Compound  Symmetry  Case  Method  Remark  Result  measured
LiMgH2  P4/mmm, tetragonal  -  MACE-MPA-0 (machine-learned potential)  -  softest optical mode frequency at q = 0 (negative if unstable) -286.8 cm^-1  -
Ta2O5 (tantala)  Pmmn, orthorhombic  -1.5% biaxial strain in the (100) plane  PBEsol  -  conduction-band effective mass 0.39 m_0  -
ordered Sn0.5Si0.5C  P6_3mc, hexagonal  -  r2SCAN  -  computed minimum direct energy gap 2.747 eV  -
Ge2SnSiO8  P1  -0.75% biaxial strain in the (001) plane  PBEsol  -  maximum distance from Sn to its first-shell neighbors 1.946 Å; strain perpendicular to the (001) plane 0.282 %  -
ordered Ta0.5Nb0.5P  Pmm2, orthorhombic  -  MS2  doubtful  ⟨vF⟩ 3.558 10⁵ m/s  -
cubic antiperovskite Ca3SnO  -  +1.5% biaxial strain in the (001) plane  PBEsol  -  V/N 22.3 Å3/atom  unstrained Ca3SnO (Pm-3m): volume 22.59 Å³/atom (diffraction)
Bi6Fe2Ti3O18  Cm, monoclinic  -  PBE+U  -  net magnetization 0.00 μB per atom  -
W2SSe3  P3m1  +1.5% biaxial strain in the (0001) plane, other dimensions held  r²SCAN+SOC  -  computed band gap 0.78 eV  -
Zn2PI  P3m1  -  PBE  -  formation energy -0.36 eV/atom  -
ordered WSe0.5Te1.5  -  two-dimensional crystal, +0.75% uniaxial strain in its plane, at right angles to a shortest lattice vector  PBEsol  -  computed band gap 1.13 eV  -
ZrRuSi2  Pmn2_1, orthorhombic  -  r²SCAN+rVV10  -  computed band gap 0.00 eV  -
Sn3Si3P8  P-6  at 2 GPa  PBEsol  -  unit-cell parameter a 10.03 Å; unit-cell edge length c 3.821 Å; ρ_calc 3.433 g/cm³; avg. NN distance rNN 2.318 Å; shortest Si–X distance (X in the first shell) 2.224 Å; maximum distance from Si to its first-shell neighbors 2.288 Å  -